{"compound": "WCu3", "space_group": "I4/mmm", "method": "PBEsol", "volume [Å³ per atom]": 12.5}
{"compound": "MgTe₂ (magnesium ditelluride)", "space_group": "R-3m", "observed": "MgTe2 (Pa-3): volume 28.89 Å³/atom (diffraction)", "method": "PET-OMAD-S (machine-learned potential)", "volume [Å³ per atom]": 32.1}
{"compound": "Cs₂YbBrCl₃", "space_group": "Cmmm", "method": "MACE-MPA-0 (machine-learned potential)", "bulk modulus [GPa]": 16}
{"compound": "NdSiO", "space_group": "C2/m", "method": "PBEsol", "remark": "not the ground state", "volume [Å³ per atom]": 18.2}
{"compound": "NaLiCrO₄", "space_group": "I-4", "method": "PBEsol", "mean electron mass [electron masses]": 5.71}
{"compound": "TiMoCo₅Pt", "space_group": "Pmm2", "method": "PET-OMat-S (machine-learned potential)", "energy of formation [eV per atom]": -0.24}
{"compound": "Sc2FeZn4Ge2", "space_group": "I4/mmm", "system": "spins alternating (001) planes", "method": "HSE06", "net moment [μB per atom]": 0.00}
{"compound": "Ta₅Ni", "space_group": "P4/mmm", "method": "EAM (force field)", "bulk modulus [GPa]": 168}